GW (G0W0 from PBE) run on hexagonal silica (No. 180), under uniaxial strain of +1.6% in the [0001] direction finished: computed electronic band gap = 8.7 eV; vs measured: unstrained SiO2 (phase not stated): band gap = 9.0 eV (indirect)
DFT-PBEsol run on Pb3SrTa2O9 (P-3m1) finished: average volume per atom = 16 A^3/atom
DFT (r2SCAN) run on Y3HfZn2Al6 (R3m), on the lattice of HfSc3Zn2Al6 finished: near-Fermi-level density of states (DOS, window half-width ≈ 0.4 eV) = 0.534 states/eV per atom
PET-OMat-S (machine-learned potential) run on orthorhombic HfZr2Pt4Ge4 (No. 71), at the lattice parameters of HfZr2Ni4Ge4 finished: GH = 92.20 GPa, polycrystalline Young's modulus (Hill) = 252.2 GPa, Poisson's ratio (Hill) = 0.367, aggregate compressional wave velocity VP = 5.557 km/s, polycrystalline transverse sound velocity = 2.543 km/s, θD from elastic constants = 344.8 K
SCAN run on tetragonal NaLi2CrO4 (No. 121) finished: magnetization M = 0.1 μ_B/atom
DFT-PBEsol run on ZrTiTa12W2 (Fm-3), +1% uniaxial strain along [110] finished: near-Fermi-level density of states (DOS, window half-width ≈ 0.4 eV) = 1.015 states/eV per atom, E_strain = 0.664 meV/atom, longitudinal stress in uniaxial tension (+) or compression (−) = 1.255 GPa
DFT (r2SCAN) run on GeSi4C (Imm2) finished: longest center-to-vertex distance in the Si coordination polyhedron = 2.398 Å
DFT (LDA) run on rhombohedral HgZnSSe (No. 160), -3% (0001) biaxial strain finished: E_strain = 13.31 meV/atom, average in-plane normal stress (+ tensile, − compressive) = -3.162 GPa
BEEF-vdW run on trigonal Ni3Sn4 (No. 164), at the lattice parameters of Ge3Sn4 (remark: doubtful: the average over energy may be far from the value at the Fermi level itself, and can even change the other way) finished: near-Fermi-level density of states (DOS, window half-width ≈ 0.2 eV) = 0.633 states/eV per atom
vdW-DF run on tetragonal GeH8 (No. 119), pressure: 1 GPa finished: electron effective mass = 1.15 m₀
vdW-DF-C09 run on hexagonal ordered Ta0.5Nb0.5Ir3 (No. 187) finished: near-Fermi-level density of states (DOS, window half-width ≈ 0.2 eV) = 0.357 states/eV per atom
SevenNet-l3i5 (machine-learned potential) run on orthorhombic BaSc4O7 (No. 59) finished: enthalpy of formation = -3.3 eV atom⁻¹
DFT-PBEsol run on monoclinic MgGaSiN3 (No. 9) finished: median of the optical transition energies = 8.246 eV
WC run on BaCu2P2 (I4/mmm) finished: near-Fermi-level density of states (DOS, window half-width ≈ 0.2 eV) = 0.498 states/eV per atom
r2SCAN+SOC run on monoclinic SrCaPd2Sn4Si2 (No. 5) finished: near-Fermi-level density of states (DOS, window half-width ≈ 0.2 eV) = 0.333 states/eV per atom
DFT (LDA) run on Cs3NaTe4 (Immm), +1.6% uniaxial strain along [001], other dimensions held finished: computed minimum direct energy gap = 0.630 eV
WC run on D022 niobium trialuminide finished: near-Fermi-level density of states (DOS, window half-width ≈ 0.2 eV) = 0.164 states/eV per atom, average Fermi velocity = 2.904 10⁵ m/s
DFT-PBEsol run on tetragonal Zr2MnIr2CoAl2 (No. 115) (remark: doubtful) finished: average volume per atom = 15 A^3/atom
HSE06+D3 run on monoclinic arsenic telluride, -1.6% (100) biaxial strain finished: a-axis length = 14.60 Å, b = 3.928 Å, lattice parameter c = 9.782 Å, density = 6.324 g/cm³, nearest-neighbor distance averaged over all atoms = 2.677 Å, minimum distance from Te to its nearest neighbors = 2.625 Å; vs measured: As2Te3 (C2/m): a = 14.4 Å (300 K, on the paper's own axes); unstrained As2Te3 (C2/m): density = 6 g/cm³ (300 K)
DFT (LDA) run on rhombohedral Cu3AgAl3 (No. 146) finished: computed electronic band gap = 0.0 eV
DFT (r2SCAN) run on tetragonal W2MnPtNi2 (No. 99) (remark: not the ground state) finished: second-order elastic constant C13 = 172.2 GPa, second-order elastic constant C33 = 330.2 GPa, second-order elastic constant C44 = 122.4 GPa, maximum atom-resolved spin moment = 3.781 μ_B, Poisson's ratio (Hill) = 0.333, aggregate compressional wave velocity VP = 4.899 km/s
MS2 run on 3R-niobium disulfide (No. 160) finished: reflectivity at 589 nm = 25.58 %, refractive index at a wavelength of 589 nm = 3.020, extinction coefficient k at 589 nm = 0.271, refractive index at a wavelength of 193 nm = 1.972, extinction coefficient k at 193 nm = 2.133
PET-OMat-S (machine-learned potential) run on tetragonal VRuCo2 (No. 123) finished: second-order elastic constant C44 = 184.6 GPa, Poisson's ratio (Hill) = 0.257, aggregate compressional wave velocity VP = 6.636 km/s, polycrystalline transverse sound velocity = 3.796 km/s, θD from elastic constants = 551.4 K
vdW-DF-cx run on Ti2Pt3S4Se6 (P3m1), at 8 GPa finished: near-Fermi-level density of states (DOS, window half-width ≈ 0.4 eV) = 0.378 states/eV per atom
MACE-MPA-0 (machine-learned potential) run on tetragonal YLuTa2O8 (No. 82) finished: average volume per atom = 12 A^3/atom
r2SCAN-L run on orthorhombic LaBi2 (No. 65) finished: near-Fermi-level density of states (DOS, window half-width ≈ 0.2 eV) = 0.507 states/eV per atom
rev-vdW-DF2 run on dry ice (carbon dioxide), pressure: 1.5 GPa finished: average volume per atom = 13 A^3/atom; vs measured: CO2 (Pa-3) at ambient pressure: volume = 14.82 Å³/atom (150 K, diffraction)
SevenNet-l3i5 (machine-learned potential) run on tetragonal Mn5Fe2Ni7 (No. 123) (remark: doubtful: the cell is unstable against strain in DFT) finished: B0 = 186 GPa
PET-MAD-S 1.6+D3(BJ) (machine-learned potential) run on tetragonal LiIn3P2Te2 (No. 115) finished: GH = 19.26 GPa, polycrystalline Young's modulus (Hill) = 50.14 GPa, second-order elastic constant C11 = 83.32 GPa, second-order elastic constant C12 = 16.70 GPa, second-order elastic constant C13 = 31.20 GPa, second-order elastic constant C33 = 56.34 GPa
DFT (LDA) run on InGa2TeSe2, atomically thin sheet, +3% in-plane uniaxial strain perpendicular to the shortest lattice vector, other dimensions fixed (remark: doubtful) finished: ionization potential = 5.3 eV
DFT-PBEsol run on orthorhombic Ag2InF5 (No. 63), +1% (010) biaxial strain finished: harmonic average of the effective mass of holes over crystal directions = 3.220 m₀
SevenNet-l3i5 (machine-learned potential) run on Sr2Ni2As2N (C2/m) finished: GH = 19.19 GPa, polycrystalline Young's modulus (Hill) = 52.10 GPa, Poisson's ratio (Hill) = 0.357, aggregate compressional wave velocity VP = 3.985 km/s, polycrystalline transverse sound velocity = 1.877 km/s, θD from elastic constants = 232.2 K